Calculated properties

Within r2SCAN+rVV10 with HSE06 band edges, Pnma CuSbS2(001) on P21/c Ba2TiO4(001) is found to have a valence band offset Ev(film) − Ev(substrate) of 0.943 eV and a conduction band offset Ec(film) − Ec(substrate) of -3.18 eV.

Cmc21 Sr2Nb2O7(010) on F-43m GaAs(110) was studied in r2SCAN+rVV10 with HSE06 band edges, where its valence band offset Ev(film) − Ev(substrate) equals -3.87 eV and its conduction band offset Ec(film) − Ec(substrate) equals -1.12 eV.

Im-3m Mo(110) on P42/mnm CoF2(100) was studied in r2SCAN+rVV10 (remark: this method failed a lab check: work of separation), where its interface separation energy equals 1.90 J/m².

P-6m2 NbN(10-10) on F-43m GaSb(110) was studied in r2SCAN+rVV10, where its shortest distance across the interface equals 1.98 angstrom and its interface dipole Δ equals 1.29 eV.

tetragonal barium titanate (100) covered by cubic mercuric fluoride (110), coincidence cell 3 was studied in r2SCAN+rVV10 with HSE06 band edges, where its valence band offset Ev(film) − Ev(substrate) equals -0.890 eV and its conduction band offset Ec(film) − Ec(substrate) equals -1.69 eV.

Within r2SCAN, Sc2CoCuSn2 in P3m1 is found to have a V/N of 19 Å^3/atom.

hexagonal zinc oxide (11-20) covered by rhombohedral zinc hexafluorostannate (01-12) was studied in r2SCAN+rVV10 with HSE06 band edges, where its valence band offset Ev(film) − Ev(substrate) equals -2.38 eV and its conduction band offset Ec(film) − Ec(substrate) equals 1.42 eV.

Within r2SCAN+rVV10, Im-3m Mo(100) on Fm-3m LiH(100) is found to have a shortest distance across the interface of 1.94 angstrom and an interface dipole Δ of 2.36 eV.

a film of orthorhombic GaO2H(100) on hexagonal molybdenum ditelluride (0001) was studied in r2SCAN+rVV10, where its interface separation energy equals 0.323 J/m², its shortest distance across the interface equals 3.31 angstrom and its interface dipole Δ equals 0.0137 eV.

In the lab, Cr2B (I4/mcm) shows a volume of 9.67 Å³/atom (diffraction). Cr2B in Fddd was studied in r2SCAN, where its V/N equals 9 Å^3/atom.

Within r2SCAN+rVV10 with HSE06 band edges, the lead iodide/Sb2Te2Se vdW heterojunction (remark: this method failed a lab check: barrier for holes) is found to have a valence band offset Ev(bottom layer) − Ev(top layer) of 1.60 eV.

Within r2SCAN+rVV10, a film of hexagonal magnesium(0001) on tetragonal MnIr(101) is found to have an interface separation energy of 2.79 J/m², a shortest distance across the interface of 2.55 angstrom and a CPD of -1.14 eV.